First-principles data

Ni2GeSi in #31 by PBE => b-axis length 5.375 Å, lattice parameter c 5.743 Å, density ρ 6.980 g/cm^3, average nearest-neighbor distance ⟨dNN⟩ 2.324 Å, minimum distance between any two atoms 2.280 Å
Ga4N3Cl3 in Cm by PBE+D3(BJ) => b-axis length 3.284 Å, lattice parameter c 8.388 Å, density ρ 3.701 g/cm^3, average nearest-neighbor distance ⟨dNN⟩ 1.971 Å, β angle of the conventional unit cell 120.1 degrees
Li2Mn3NbO8 in C2/m, Mg substituting for Mn (site 2 of 2), 1 in 6 by PBE => b-axis length 6.090 Å, average nearest-neighbor distance at the 6-coordinate dopant site 2.105 Å, relative change in volume per atom -0.991 %
TeSe5 in P1 by PBE => b-axis length 6.804 Å, lattice parameter c 6.817 Å
SnSi3 in #42, Ga at the Sn position, 25% Ga doping by PBEsol (remark: doubtful) => b-axis length 9.545 Å, lattice parameter c 10.07 Å, relative change in volume per atom -2.832 %
Pd2Se3S in #7 by rev-vdW-DF2 (remark: doubtful) => b-axis length 7.385 Å
stibioclaudetite (SbAsO3) in #14 by PBE+D3(BJ) (remark: doubtful) => b-axis length 12.95 Å [experimental value: b = 13.129 Å (single crystal, single-crystal XRD, on the paper's own axes)]